Calculated properties

We ran DFT (PBEsol) on Sc4AlSiNO8 [P21/c] and found that its average Sc-site bond length (first coordination sphere) is 2.178 Å.
We ran DFT (PBEsol) on dicadmium stannate [C2/m, #12] and found that its volume per atom is 13.4 A^3/atom. As measured, Cd2SnO4 (Pbam) has a volume of 12.51 Å³/atom (diffraction).
We ran HSE06 hybrid DFT on Pt3Te2 [R32, #155] ((11-20) in-plane biaxial strain of +1.5%) and found that its DOS near EF (about ±0.2 eV) is 0.254 states/eV per atom.
When AlB2-type plutonium diboride (under uniaxial strain of +1% in the [0001] direction) is calculated with HSE06 hybrid DFT (remark: not the ground state), the magnetic moment per atom is 1.55 μB per atom.
When C8H4As2 [P2_1/c, #14] (pressurized to 4 GPa) is calculated with HSE06+D3 (remark: without LO-TO splitting), the highest-frequency Γ mode without LO–TO splitting is 3220 cm-1.
We ran BEEF-vdW on Ba2LaRhO6 [C2/m, #12] and found that its magnetic moment per atom is 0.20 μB per atom.
When Ag3InSe2 [R32] is calculated with r²SCAN-L (remark: doubtful: it includes the strain energy of another functional's geometry), the enthalpy of formation is -0.09 eV atom⁻¹.
We ran HSE06 hybrid DFT on RhIn2 [I4/mcm, #140] and found that its DOS near EF (about ±0.4 eV) is 0.409 states/eV per atom.
When RuCoNi2Si8 [R-3m, #166] (pressurized to 3 GPa) is calculated with PBEsol+DMFT, the largest lasting magnetic moment of any d shell in the paramagnetic regime is 0.054 μB, the instantaneous d-shell moment (maximum over sites) is 1.336 μB and the effective mass enhancement is 1.054.
When SrCaMgIn7 [P-4m2, #115] is calculated with DFT (PBEsol), the enthalpy of formation is -0.29 eV atom⁻¹.
We ran DFT (PBEsol) on ZnCd3TeSe3 [R3m, #160] (remark: without LO-TO splitting) and found that its highest-frequency Γ mode without LO–TO splitting is 192 cm-1.
We ran HSE06 hybrid DFT on CdHgS2 [R3m, #160] (under biaxial strain of +1.5% in the (10-10) plane, other dimensions fixed) and found that its average nearest-neighbor distance ⟨dNN⟩ is 2.577 Å, its minimum distance from S to its nearest neighbors is 2.570 Å and its first-shell S bond distance (max.) is 2.589 Å.